DFT results

Formula	Space group	Case	Method	Remark	Result	lab value
NaCoSi2O6	C2/c	-	PBE+U	-	atomic volume 11.1 Å³/atom	-
Nb2O2F3	No. 15	+2% biaxial strain parallel to (001)	DFT-PBEsol	doubtful	D(E) averaged from about 0.4 eV below to about 0.4 eV above E_F 0.400 states/eV per atom	-
ordered Sn0.25Ge0.75	No. 186	+0.5% biaxial strain parallel to (0001)	MACE-MPA-0 (machine-learned potential)	-	atomic volume 26.5 Å³/atom	-
Ta2O5	No. 12	uniaxial strain ∥ [010]: +0.8%	HSE06@PBE	-	calculated E_g 4.96 eV	unstrained Ta2O5 (phase not stated): band gap = 4.2 eV (300 K)
Mg2InGa3O8	No. 166	-1.6% biaxial strain parallel to (0001)	DFT-r2SCAN	-	effective mass of electrons 0.30 m_e	-
PtS2	No. 164	+2% biaxial strain parallel to (0001)	DFT (LDA)	-	E(ε) − E(0) 11.13 meV/atom; mean in-plane stress (negative in compression) 5.304 GPa	-
ScGe2SbTe5	No. 156	-2% biaxial strain parallel to (0001)	rev-vdW-DF2	-	E(ε) − E(0) 6.388 meV/atom; mean in-plane stress (negative in compression) -1.804 GPa	-
MgCdGe2P4	I-4	+2.4% biaxial strain in the (001) plane, other dimensions held	revTPSS	-	calculated E_g 1.25 eV	-
W2VGeSi5	No. 8	-	MACE-MPA-0 (machine-learned potential)	-	atomic volume 13.5 Å³/atom	-
HfTi2V2N5	No. 160	-1.6% biaxial strain parallel to (0001)	SevenNet-l3i5 (machine-learned potential)	-	atomic volume 9.6 Å³/atom	-
WZrS4	-	sheet	DFT-r2SCAN	-	D(E) averaged from about 0.2 eV below to about 0.2 eV above E_F 0.495 states/eV per atom	-
CuSbS2	Pnma	+3.6% shear strain between [100] and [001]	DFT-HSE06	-	calculated E_g 1.48 eV	CuSbS2 (Pnma): optical gap = 1.4 eV (taken as an indirect edge, at an unstated temperature, by diffuse reflectance, on a powder)